First-principles data

[SevenNet-0+D3(BJ) (machine-learned potential)] InGaTe2 (R3m, rhombohedral) (remark: without LO-TO splitting): maximum zone-center phonon frequency (no LO-TO splitting) = 223 1/cm
[MACE-MPA-0 (machine-learned potential)] HfMoC (Pnma) (remark: without LO-TO splitting): maximum zone-center phonon frequency (no LO-TO splitting) = 510 1/cm
[GFN1-xTB (tight binding)] Ga4P2AsSb (R3m) (remark: without LO-TO splitting): maximum zone-center phonon frequency (no LO-TO splitting) = 329 1/cm
[MACE-MPA-0+D3(BJ) (machine-learned potential)] BiGa2N3 (P3m1, trigonal) (remark: without LO-TO splitting): maximum zone-center phonon frequency (no LO-TO splitting) = 665 1/cm
[PBE] zincblende SiGe (remark: without LO-TO splitting): maximum zone-center phonon frequency (no LO-TO splitting) = 399 1/cm; vs experiment: Si0.5Ge0.5 (diamond-type random alloy, Fd-3m): highest zone-centre phonon = 490 cm⁻¹ (film, 300 K, Raman scattering)
[PET-MAD-S 1.6 (machine-learned potential)] rocksalt zirconium nitride (Fm-3m, cubic) (remark: without LO-TO splitting): maximum zone-center phonon frequency (no LO-TO splitting) = 476 1/cm
[CHGNet 0.3.0 (machine-learned potential)] La2NiTiO6 (P4/mmm, tetragonal) (remark: without LO-TO splitting): maximum zone-center phonon frequency (no LO-TO splitting) = 636 1/cm
[PBEsol] SiSn (Pmma), -3.6% biaxial strain in the (100) plane, other dimensions held (remark: without LO-TO splitting): maximum zone-center phonon frequency (no LO-TO splitting) = 445 1/cm
[SevenNet-0 (machine-learned potential)] Ag2PtNi (P3m1) (remark: without LO-TO splitting): maximum zone-center phonon frequency (no LO-TO splitting) = 233 1/cm
[PBE] CaAl2C2 (P2/m, monoclinic) (remark: without LO-TO splitting): maximum zone-center phonon frequency (no LO-TO splitting) = 864 1/cm
[PET-OMat-S (machine-learned potential)] Ta2TiMoO8 (Imm2, orthorhombic) (remark: without LO-TO splitting): maximum zone-center phonon frequency (no LO-TO splitting) = 757 1/cm
[PBEsol] PbCaHfSnO6 (F-43m, cubic) (remark: without LO-TO splitting): maximum zone-center phonon frequency (no LO-TO splitting) = 852 1/cm